Calculated properties

Calculations on La₂TlTe (space group Cmcm) with PBEsol (remark: without LO-TO splitting) yield a top optical phonon of 148 cm⁻¹.

As measured, NiSi2 (Fm-3m) has a volume of 13.17 Å³/atom (diffraction). Calculations on NiSi2 (space group Fm-3m) with HSE06 yield a volume of 13.0 Å³ per atom.

Calculations on EuCa₂Zn₂ (space group Cmmm) with PBEsol yield a volume of 28.5 Å³ per atom.

With optB88-vdW, we obtain for Sr2Ni2Si5Ge (space group Amm2) (at 6 GPa) a volume of 16.8 Å³ per atom.

With BEEF-vdW, we obtain for YZn₃Al₂ (space group P6/mmm) a lowest optical phonon at the zone centre (negative if imaginary) of 51.50 cm⁻¹.

With PET-MAD-S 1.6 (machine-learned potential), we obtain for Ti₃TaIn₂ (space group P4/mmm) an energy of formation of -0.15 eV per atom.

Calculations on Zn₂HgSTe₂ (space group Imm2) with MACE-MPA-0 (machine-learned potential) yield a volume of 28.7 Å³ per atom.

With PBEsol, we obtain for Cd2MgS3 (space group Imm2) a volume of 24.0 Å³ per atom.

With mBEEF, we obtain for AuCrS2 (space group R-3m) (-2% biaxial strain in the (10-10) plane) a largest spin moment on one atom of 3.055 μB.

Calculations on CdZn₃Se₂Te₂ (space group R3m) (under uniaxial strain of +0.75% in the [11-20] direction) with PBEsol yield a volume of 26.6 Å³ per atom.

With rVV10, we obtain for Hf2ZrSnSe6S2 (space group C2) an energy of formation of -1.09 eV per atom.

With HSE06, we obtain for SrMgS₂O₈ (space group P-3m1) a calculated smallest direct gap of 7.697 eV.

With mBEEF, we obtain for HfZr₂SSe₅ (space group P3m1) a calculated band gap of 0.75 eV.

With LDA, we obtain for Na₂InGaH₄ (space group Amm2) a volume of 14.8 Å³ per atom.

Calculations on Zr₂CSi (space group P6₃/mmc) with PBEsol yield a lowest optical phonon at the zone centre (negative if imaginary) of 84.65 cm⁻¹.

Calculations on TaHf₂Mo₃Al₂ (space group C2) with N12 yield an energy of formation of -0.20 eV per atom.

With PBEsol, we obtain for BaMgS₂ (space group Pnma) a volume of 25.3 Å³ per atom.

Calculations on CaAg₄P₂ (space group Cmmm) (biaxial ε∥ = +1.6%, (001) plane) with MS-B86bl yield a density of states within about 0.2 eV of the Fermi level of 0.258 states/eV per atom.

Calculations on Mg₇BeSe₈ (space group P3m1) with PBEsol yield a bulk modulus of 51 GPa.

With PET-OMAD-S (machine-learned potential), we obtain for Y₂BiSbS₆ (space group Pm) a volume of 22.8 Å³ per atom.

Calculations on GdScO₂ (space group R-3m) (at 12 GPa) with SCAN+rVV10 yield a volume of 15.7 Å³ per atom.

Calculations on Sr₂InO₃H (space group I4mm) with r2SCAN yield an energy of formation of -2.07 eV per atom.

With HISS+SOC, we obtain for BaSr₃Ag₄Se₆ (space group Cm) (remark: doubtful: it includes the strain energy of another functional's geometry) an energy of mixing from Ba2Ag2Se3 and Sr2Ag2Se3 in the C2/m structure of -7.985 meV/atom.

Calculations on vanadium dioxide(R) (at 5 GPa) with r2SCAN yield a lowest optical phonon at the zone centre (negative if imaginary) of -277.5 cm⁻¹.

With HSE06, we obtain for MgCd₃Hg₂Te₆ (space group P3m1) (under uniaxial strain of +1.2% in the [1-100] direction) a calculated band gap of 0.83 eV.

With HSE06, we obtain for tetragonal PTO (+2% strain along [100], no Poisson relaxation) a calculated smallest direct gap of 3.986 eV.

When BaHgS2 (Pmc21) is measured, the volume is 27.86 Å³/atom (296 K, diffraction). With rMS-RPBEl, we obtain for BaHgS₂ (space group R-3m) a volume of 41.0 Å³ per atom.

Calculations on TiTaSb (space group I4/mmm) (applied [001]–[110] shear of +3.6%) with HSE06 (remark: without LO-TO splitting) yield a top optical phonon of 253 cm⁻¹.

With PBEsol, we obtain for V₃Mo₅ (space group P4/mmm) (biaxial ε∥ = -1%, (001) plane) a density of states within about 0.2 eV of the Fermi level of 0.557 states/eV per atom, an energy relative to the unstrained cell of 4.397 meV/atom and a mean in-plane stress, positive in tension of -5.140 GPa.

With PBEsol+DMFT, we obtain for TaTi2N3 (space group R32) a largest lasting moment of a d shell in the paramagnet of 0.182 μB, a largest instantaneous moment of a d shell of 1.442 μB and a mass enhancement of the quasiparticles of 1.149.

Calculations on Ba₂AuP (space group Fm-3m) (biaxial ε∥ = +1.5%, (111) plane) with HSE06 yield a calculated smallest direct gap of 1.314 eV.

With PBEsol, we obtain for ZrGeC₂ (space group P3m1) a hole mass (harmonic mean over directions) of 0.738 m_e, a shear modulus (Hill average) of 54.26 GPa, a Young's modulus (Hill average) of 145.2 GPa, an elastic constant C11 of 252.2 GPa and an elastic constant C12 of 88.69 GPa.